Compound  Space group  Functional  Remark  ΔE_f [eV atom⁻¹]  measured
intermetallic Ba2MgAl7  No. 115  DFT-LDA  -  -0.26  -
ordered Sn0.5Ge0.25Si0.25  No. 12  MACE-MPA-0 (machine-learned potential)  -  0.08  -
Al2 As3 In5 P4  No. 160  DFT (r2SCAN)  -  -0.44  -
indium gallium aluminum arsenide (InGaAlAs3)  No. 8  DFT (r2SCAN)  -  -0.48  -
ordered LiTlS0.5Te1.5  No. 5  optB88-vdW  -  -0.58  -
As1 Au1 S2  No. 6  rev-vdW-DF2  -  0.00  -
ordered Sc0.5Al0.25Ga0.25N  No. 12  RPA@r²SCAN  -  -1.39  -
TiNiCo4  F-43m  rev-vdW-DF2  doubtful: it includes the strain energy of another functional's geometry  -0.12  -
ordered Mg1.5Zn0.5PtSi  No. 156  MS-PBEl  -  -0.56  -
ordered Ba0.5Sr0.5AgGe3  No. 38  DFT (r2SCAN)  -  -0.31  -
tetragonal KN3  I4/mcm  r²SCAN+D3(BJ)  -  -0.24  formation enthalpy -1.7 kJ/mol, or -0.004405 eV/atom (298 K, tabulated standard enthalpy of formation)
ordered In0.5Ga0.5Y2N3  No. 8  DFT (r2SCAN)  -  -1.24  -
potassium hexafluoroniobate  No. 225  hybrid DFT (HSE06)  -  -3.32  -
beryllium magnesium oxide (BeMg2O3)  No. 44  hybrid DFT (HSE06)  -  -2.64  -
ordered Mg0.4Zn0.6Se0.2Te0.8  No. 160  PET-OMAD-S+D3(BJ) (machine-learned potential)  -  -0.56  -
cesium lead iridium hydride (CsPbIrH6)  No. 156  RPA@r²SCAN  -  -0.10  -
yttrium rhodium aluminum germanide (Y3RhAl3Ge2)  No. 189  hybrid DFT (HSE06)  doubtful: it includes the strain energy of another functional's geometry  -1.03  -
Fe2Mn5CoAl4  I4mm  BLYP  doubtful: it includes the strain energy of another functional's geometry  -0.16  -
NaAgCaSnS4  I-4  vdW-DF3-opt2  -  -0.97  -
ordered CdSn0.5Si0.5Bi2  No. 82  SevenNet-l3i5 (machine-learned potential)  -  0.15  -
strontium magnesium copper silicide (SrMgCuSi2)  No. 119  DFT (r2SCAN)  -  -0.35  -
ordered In0.2Ga0.4Al0.4N  No. 44  DFT (PBEsol)  -  -0.79  -
Li2TiF6  P-31m  MS2  -  -3.27  -
TiRhCu2  I4/mmm  DFT (r2SCAN)  -  -0.42  -
K4Na3AgO4  I-42m  DFT (r2SCAN)  -  -1.09  -
intermetallic Ba5Mg  No. 189  DFT-LDA  doubtful: it includes the strain energy of another functional's geometry  0.03  -
KMg2Cd2Bi3  R-3m  PET-OMat-S (machine-learned potential)  -  -0.20  -
intermetallic Sr2AuAg  No. 123  hybrid DFT (HSE06)  -  -0.44  -
ordered AgIn0.5Ga0.5S0.5Se1.5  No. 1  optPBE-vdW  -  -0.45  -
As1 N2 S1 Zr4  No. 187  revTPSS  -  -1.63  -
vanadium tantalum carbide (V2TaC2)  No. 15  OFR2  -  -0.60  -
strontium lanthanum titanium oxide (SrLa2TiO6)  No. 12  DFT (PBEsol)  -  -3.29  -